First-principles data

Task: estimate the r²SCAN result for AsGaInN (P3m1, No. 156).
Answer: lattice constant a 3.687 Å, lattice constant c 6.473 Å, density 5.959 g/cm³ and mean distance to the nearest neighbour 2.244 Å

In the lab, TiH2 (I4/mmm) shows a = 3.163, c = 4.391 Å and a density of 3.9 g/cm³ (tetragonal).
Q: What does GGA-PBEsol give for tetragonal titanium hydride?
A: The lattice constant a is 3.177 Å, the lattice constant c is 4.135 Å, the density is 3.968 g/cm³, the mean distance to the nearest neighbour is 1.895 Å, the shortest distance from H to its first shell of neighbours is 1.895 Å and the longest distance from H to its first shell of neighbours is 2.247 Å.

As measured, LaMg (Pm-3m) has a = 3.97 Å (CsCl type).
Q: What does GGA-PBEsol give for B2 LaMg?
A: The lattice constant a is 3.909 Å, the density is 4.538 g/cm³, the mean distance to the nearest neighbour is 3.385 Å, the shortest distance from La to its first shell of neighbours is 3.385 Å and the longest distance from La to its first shell of neighbours is 3.385 Å.

Measurements on LiZnP (filled zincblende, F-43m) at ambient pressure find a = 5.76 Å.
Q: What does GGA-PBEsol give for LiZnP (lithium zinc phosphide) (F-43m, No. 216) (at p = 4 GPa)?
A: The lattice constant a is 5.579 Å, the density is 3.952 g/cm³, the mean distance to the nearest neighbour is 2.416 Å, the shortest distance from Zn to its first shell of neighbours is 2.416 Å, the longest distance from Zn to its first shell of neighbours is 2.416 Å and the change in volume is -4.946 %.

Measurements on SrCl2 (Fm-3m) find a = 6.98 Å (C1 (fluorite or antifluorite type)) and a density of 3.052 g/cm³ (fluorite, 300 K, X-ray).
Task: estimate the GGA-PBEsol result for fluorite-type strontium chloride (Fm-3m, No. 225).
Answer: lattice constant a 6.916 Å, density 3.182 g/cm³, mean distance to the nearest neighbour 2.995 Å and mean distance from Sr to its 8 nearest neighbours 2.995 Å

In experiments on BaO2 (C11, I4/mmm) at ambient pressure, a = 3.806, c = 6.841 Å. In experiments on BaO2 (tetragonal, I4/mmm) at ambient pressure, the density is 5.43 g/cm³.
Task: estimate the GGA-PBEsol result for tetragonal BaO2 (I4/mmm) (at 10 GPa).
Answer: lattice constant a 3.654 Å, density 6.457 g/cm³, mean distance to the nearest neighbour 1.820 Å, shortest distance from O to its first shell of neighbours 1.466 Å, longest distance from O to its first shell of neighbours 1.466 Å and change in volume -9.411 %

In experiments on La2O2S (hexagonal, P-3m1) at ambient pressure, a = 4.04 Å and the density is 5.75 g/cm³.
Task: estimate the GGA-PBEsol result for hexagonal lanthanum oxysulfide (P-3m1, No. 164) (at p = 8 GPa).
Answer: lattice constant a 3.937 Å, lattice constant c 6.703 Å, density 6.308 g/cm³, mean distance to the nearest neighbour 2.472 Å, shortest distance from S to its first shell of neighbours 2.934 Å and longest distance from S to its first shell of neighbours 2.934 Å

Experimentally, unstrained Ti2Ag (MoSi2 type (C11b), I4/mmm) has a = 2.95 Å.
Q: What does GGA-PBEsol give for Ti2Ag (I4/mmm) (+3% biaxial strain in the (001) plane)?
A: The lattice constant a is 2.987 Å, the lattice constant c is 11.33 Å, the density is 6.689 g/cm³, the mean distance to the nearest neighbour is 2.804 Å, the shortest distance from Ti to its first shell of neighbours is 2.774 Å and the longest distance from Ti to its first shell of neighbours is 2.987 Å.

When unstrained Sr3NSb (Pm-3m) is measured, a = 5.173 Å (Guinier powder XRD).
Q: What does GGA-PBEsol give for antiperovskite Sr3NSb (Pm-3m) (+0.8% biaxial strain in the (111) plane)?
A: The lattice constant a is 5.151 Å, the density is 4.843 g/cm³, the mean distance to the nearest neighbour is 2.786 Å, the shortest distance from N to its first shell of neighbours is 2.576 Å, the longest distance from N to its first shell of neighbours is 2.576 Å and the strain normal to the (111) plane is -0.374 %.

Q: What does GGA-PBEsol give for CdZnS2 (P-4m2) (at 1 GPa)?
A: The lattice constant a is 3.913 Å, the lattice constant c is 5.635 Å, the density is 4.657 g/cm³, the mean distance to the nearest neighbour is 2.371 Å, the shortest distance from S to its first shell of neighbours is 2.328 Å and the longest distance from S to its first shell of neighbours is 2.499 Å.

In experiments on ZrN (Fm-3m) at ambient pressure, the density is 7290 kg/m³, or 7.29 g/cm³ (theoretical, fully dense). In experiments on ZrN (NaCl type, Fm-3m) at ambient pressure, a = 4.567 Å.
Task: estimate the GGA-PBEsol result for rock-salt ZrN (Fm-3m) (at 5 GPa).
Answer: lattice constant a 4.525 Å, density 7.542 g/cm³, mean distance to the nearest neighbour 2.263 Å, shortest distance from Zr to its first shell of neighbours 2.263 Å, longest distance from Zr to its first shell of neighbours 2.263 Å and change in volume -1.772 %

Experiment gives unstrained ZnO (wurtzite, P63mc) a = 3.25, c = 5.207 Å (synchrotron powder XRD). Experiment gives unstrained ZnO (zincite, P63mc) a density of 5.6 g/cm³.
Task: estimate the GGA-PBEsol result for wurtzite ZnO (P63mc) (+0.75% biaxial strain in the (0001) plane).
Answer: lattice constant a 3.256 Å, lattice constant c 5.175 Å, density 5.690 g/cm³, mean distance to the nearest neighbour 1.975 Å, shortest distance from Zn to its first shell of neighbours 1.975 Å and longest distance from Zn to its first shell of neighbours 1.982 Å

Experimentally, Li2Te (Fm-3m) has a = 6.5 Å (fluorite, X-ray diffraction) and a density of 3.39 g/cm³ (fluorite, X-ray).
Task: estimate the GGA-PBEsol result for antifluorite lithium telluride.
Answer: lattice constant a 6.447 Å, density 3.506 g/cm³ and mean distance to the nearest neighbour 2.792 Å

Q: What does GGA-PBEsol give for NiCuAl intermetallic (Imm2, No. 44)?
A: The lattice constant a is 2.714 Å, the lattice constant b is 3.261 Å, the lattice constant c is 7.949 Å, the density is 7.044 g/cm³ and the mean distance to the nearest neighbour is 2.481 Å.

When ZnS (F-43m) is measured, a = 5.41 Å (cubic, 300 K) and the density is 4.09 g/cm³ (sphalerite).
Task: estimate the GGA-PBEsol result for zinc-blende ZnS (F-43m, No. 216).
Answer: lattice constant a 5.359 Å, density 4.206 g/cm³, mean distance to the nearest neighbour 2.320 Å, shortest distance from Zn to its first shell of neighbours 2.320 Å and longest distance from Zn to its first shell of neighbours 2.320 Å

In experiments on Ta2C (P-3m1) at ambient pressure, a = 3.103, c = 4.938 Å (experimental value quoted from Bowman) and the density is 15.1 g/cm³ (298 K).
Task: estimate the GGA-PBEsol result for α-tantalum hemicarbide (at p = 6 GPa).
Answer: lattice constant a 3.075 Å, lattice constant c 4.889 Å, density 15.50 g/cm³, mean distance to the nearest neighbour 2.167 Å, shortest distance from C to its first shell of neighbours 2.167 Å and longest distance from C to its first shell of neighbours 2.167 Å

Experiment gives unstrained Na3Sb (Na3As type, P63/mmc) a density of 2.67 g/cm³. Experiment gives unstrained Na3Sb (hexagonal, P63/mmc) a = 5.366, c = 9.515 Å.
Task: estimate the r²SCAN result for hexagonal sodium antimonide (under biaxial strain of -2% in the (0001) plane).
Answer: lattice constant a 5.213 Å, density 2.836 g/cm³, mean distance to the nearest neighbour 3.086 Å, shortest distance from Sb to its first shell of neighbours 3.010 Å and longest distance from Sb to its first shell of neighbours 3.401 Å

Measurements on Tl (hcp, P63/mmc) at ambient pressure find a density of 11.8 g/cm³ (293 K). Measurements on Tl (hex, P63/mmc) at ambient pressure find a = 3.46 Å.
Task: estimate the r²SCAN result for hexagonal close-packed thallium (at p = 2 GPa).
Answer: lattice constant a 3.494 Å, lattice constant c 5.411 Å, density 11.86 g/cm³, mean distance to the nearest neighbour 3.375 Å, shortest distance from Tl to its first shell of neighbours 3.375 Å and longest distance from Tl to its first shell of neighbours 3.494 Å

As measured, NaCl (cubic, Fm-3m) at ambient pressure has a = 5.64 Å. As measured, NaCl (face-centred cubic, Fm-3m) at ambient pressure has a density of 2.16 g/cm³.
Q: What does GGA-PBEsol give for NaCl (sodium chloride) (at p = 2 GPa)?
A: The lattice constant a is 5.478 Å, the density is 2.362 g/cm³, the mean distance to the nearest neighbour is 2.739 Å, the shortest distance from Na to its first shell of neighbours is 2.739 Å, the longest distance from Na to its first shell of neighbours is 2.739 Å and the change in volume is -6.334 %.

Q: What does GGA-PBEsol give for STeZn2 (R3m, No. 160) (under biaxial strain of +2.25% in the (0001) plane)?
A: The lattice constant a is 4.135 Å, the lattice constant c is 19.58 Å, the density is 4.990 g/cm³, the mean distance to the nearest neighbour is 2.417 Å, the shortest distance from S to its first shell of neighbours is 2.311 Å and the longest distance from S to its first shell of neighbours is 2.463 Å.

When unstrained TaN (P-6m2) is measured, a = 2.934, c = 2.883 Å (powder XRD refinement). When unstrained TaN (phase not stated) is measured, the density is 14.1 g/cm³ (X-ray density).
Q: What does r²SCAN give for θ-TaN (P-6m2) (+4.5% uniaxial strain along [0001])?
A: The lattice constant a is 2.916 Å, the lattice constant c is 3.014 Å, the density is 14.58 g/cm³, the mean distance to the nearest neighbour is 2.260 Å, the shortest distance from Ta to its first shell of neighbours is 2.260 Å and the longest distance from Ta to its first shell of neighbours is 2.260 Å.

Task: estimate the GGA-PBEsol result for the magnesium mercury sulfide MgHgS2 (P-4m2, No. 115) (uniaxially strained by -2% along [001]).
Answer: lattice constant a 4.145 Å, lattice constant c 5.538 Å, density 5.043 g/cm³, mean distance to the nearest neighbour 2.469 Å, shortest distance from S to its first shell of neighbours 2.445 Å and longest distance from S to its first shell of neighbours 2.542 Å

Experiment gives Ca (Fm-3m) a = 5.571 Å (α, fcc, 298 K) and a density of 1550 kg/m³, or 1.55 g/cm³ (α fcc, 298 K).
Task: estimate the GGA-PBEsol result for fcc calcium (Fm-3m, No. 225).
Answer: lattice constant a 5.455 Å, density 1.640 g/cm³, mean distance to the nearest neighbour 3.857 Å, shortest distance from Ca to its first shell of neighbours 3.857 Å and longest distance from Ca to its first shell of neighbours 3.857 Å

In the lab, unstrained SnO2 (P42/mnm) shows a density of 6.99 g/cm³. In the lab, unstrained SnO2 (rutile, P42/mnm) shows a = 4.737, c = 3.186 Å (low temperature).
Task: estimate the GGA-PBEsol result for cassiterite (tin dioxide) (under biaxial strain of -1% in the (001) plane).
Answer: lattice constant a 4.723 Å, lattice constant c 3.237 Å, density 6.932 g/cm³, mean distance to the nearest neighbour 2.047 Å, shortest distance from O to its first shell of neighbours 2.047 Å and longest distance from O to its first shell of neighbours 2.072 Å